{"compound": "Ti2Sn", "space_group": "P63/mmc", "system": "-1.2% biaxial strain in the (10-10) plane", "method": "r2SCAN+SOC", "atomic volume [Å³ per atom]": 17.8, "experiment": "unstrained Ti2Sn (P63/mmc): volume = 17.81 Å³/atom (diffraction)"}
{"compound": "Cr11Si5", "space_group": "#221", "method": "MACE-MPA-0 (machine-learned potential)", "bulk elastic modulus [GPa]": 194}
{"compound": "Na2UO4", "space_group": "#65", "method": "MACE-MPA-0 (machine-learned potential)", "remark": "without LO-TO splitting", "ω_max(Γ) [cm^-1]": 666}
{"compound": "MoReS3Se", "space_group": "P3m1", "system": "at 6 GPa", "method": "r2SCAN meta-GGA", "spin polarisation in the vicinity of the Fermi level [%]": 28.49, "maximum local spin moment [μ_B]": 0.581}
{"compound": "SrHfN2O8", "space_group": "#147", "method": "GGA-PBEsol", "hole conductivity effective mass (directional harmonic mean) [m_e]": 1.632}
{"compound": "Hg3PdGa2Al3", "space_group": "P-62m", "method": "HSE06 hybrid DFT", "computed electronic band gap [eV]": 0.00}
{"compound": "Mn2FePtNi2", "space_group": "#156", "method": "DFT-LDA", "computed electronic band gap [eV]": 0.00}
{"compound": "rhombohedral BaBiO3", "space_group": "R-3", "system": "-1% uniaxial strain along [0001]", "method": "HSE06 hybrid DFT", "a [Å]": 6.192, "cell parameter along the c axis [Å]": 14.78, "crystal density [g/cc]": 8.003, "average nearest-neighbour interatomic distance [Å]": 2.249, "minimum first-shell coordination distance d_min of Bi [Å]": 2.109, "longest Bi bond length in the first coordination shell [Å]": 2.302, "experiment": "unstrained BaBiO3 (R-3): a = 6.179, c = 15.039 Å (diffraction); unstrained BaBiO3 (orthorhombic): density = 7.88 g/cm³"}